Calculated properties

r2SCAN predicts that GdPb3 [#166] has a density of states N(E) averaged over approximately E_F ± 0.4 eV of 0.654 states/eV per atom, a DOS spin polarization near E_F of -9.04 % and a maximum local spin moment of 7.164 Bohr magnetons.
r2SCAN gives In2S3 [#12] (remark: without LO-TO splitting) an ω_max(Γ) of 311 cm-1. Measurements on In2S3 (tetragonal defect spinel, I41/amd) find a highest zone-centre phonon of 367 cm⁻¹ (Raman scattering).
r2SCAN predicts that GeHf4Ni [#97] has a Drude plasma energy ħω_p averaged over directions of 3.174 eV, an in-plane Drude plasma frequency of 2.711 eV, a c-axis Drude plasma frequency of 3.942 eV, an orientationally averaged ρλ figure of merit of 13.59 10⁻¹⁶ Ω m², a ρλ perpendicular to the c-axis of 15.76 10⁻¹⁶ Ω m² and a ρλ figure of merit for c-axis transport of 10.67 10⁻¹⁶ Ω m².
LDA predicts that Cd2PbS2Te [#156] has a ΔE_f of -0.4 eV per atom.
PBEsol gives CdS3Se2Zn4 [#107] (remark: without LO-TO splitting) an ω_max(Γ) of 315 cm-1.
HSE06 predicts that Ge4PbS2SnTe4 [#8] (remark: without LO-TO splitting) has an ω_max(Γ) of 220 cm-1.
GFN1-xTB (tight binding) gives CV2 [#164] (uniaxial [0001] strain of +3%) a lowest zone-centre optic mode frequency (negative when imaginary) of 145.6 cm-1.
revTPSS predicts that NbWGe2Si2 [P4mm] has a calculated VBM–CBM gap of 0.0 eV.
r2SCAN0 gives HgSc2Se2Te2 [#5] ((001) in-plane biaxial strain of -1.5%) a calculated E_g (direct) of 2.855 eV.
r2SCAN gives LuOPZn [#166] (uniaxial [1-100] strain of -2.4%) an elastic strain energy of 4.873 meV/atom and an axial stress under uniaxial loading (tensile positive) of -4.138 GPa.
PBEsol predicts that GaGeMo6 [#200] has a ΔE_f of -0.2 eV per atom.
r2SCAN gives Hg3MgO4 [#47] a density of states N(E) averaged over approximately E_F ± 0.2 eV of 0.195 states/eV per atom.
AM05 gives GaO3V [#148] a density of states N(E) averaged over approximately E_F ± 0.2 eV of 0.623 states/eV per atom, a DOS spin polarization near E_F of 99.99 % and a maximum local spin moment of 1.792 Bohr magnetons.
r2SCAN predicts that MgO2Zn [#123] has a calculated VBM–CBM gap of 2.3 eV. Experiment gives Mg0.5Zn0.5O (alloy) a band gap of 4.5 eV (film, metastable solid solution).
LDA predicts that B2Co3Sc [#191] (uniaxial [11-20] strain of +2%) has a density of states N(E) averaged over approximately E_F ± 0.2 eV of 0.485 states/eV per atom, an elastic strain energy of 4.138 meV/atom and an axial stress under uniaxial loading (tensile positive) of 6.408 GPa.
r2SCAN predicts that Pb3SnS4 [R-3m] (+2.4% biaxial strain in the (0001) plane) has an atomic volume of 27 A^3/atom.